Simulation summary

Q: What does PET-MAD-S 1.6 (machine-learned potential) give for cubic BaTiO3 in Pm-3m (-0.8% biaxial strain in the (001) plane) (remark: without LO-TO splitting)?
A: The maximum zone-center phonon frequency (no LO-TO splitting) is 468 cm⁻¹.
Experiment gives unstrained BaTiO3 (P4mm) a highest zone-centre phonon of 519 cm⁻¹ (polycrystal, Raman).

Task: estimate the GGA-PBEsol result for Zr3N in R-3c (remark: without LO-TO splitting).
Answer: maximum zone-center phonon frequency (no LO-TO splitting) 517 cm⁻¹

Q: What does GGA-PBEsol give for NaTaO3 in R3c (remark: without LO-TO splitting)?
A: The maximum zone-center phonon frequency (no LO-TO splitting) is 943 cm⁻¹.

Task: estimate the CHGNet 0.3.0 (machine-learned potential) result for TaTiN2 in P4/mmm ((001) biaxial strain, ε = +2.4%) (remark: without LO-TO splitting).
Answer: maximum zone-center phonon frequency (no LO-TO splitting) 328 cm⁻¹

Q: What does r²SCAN give for Cu3Au-type Pd3Sn (under uniaxial strain of +1% in the [111] direction) (remark: without LO-TO splitting)?
A: The maximum zone-center phonon frequency (no LO-TO splitting) is 199 cm⁻¹.

Task: estimate the PET-OMat-S (machine-learned potential) result for CuPt-ordered InGaAs2 in R3m (remark: without LO-TO splitting).
Answer: maximum zone-center phonon frequency (no LO-TO splitting) 232 cm⁻¹

Task: estimate the r²SCAN result for FeSi-type RuSi in P2_13 (biaxially strained by +1.5% in the (001) plane, cell otherwise fixed) (remark: without LO-TO splitting).
Answer: maximum zone-center phonon frequency (no LO-TO splitting) 433 cm⁻¹

Task: estimate the GGA-PBE result for ZrSi4Ge5 in I-4m2 (remark: without LO-TO splitting).
Answer: maximum zone-center phonon frequency (no LO-TO splitting) 378 cm⁻¹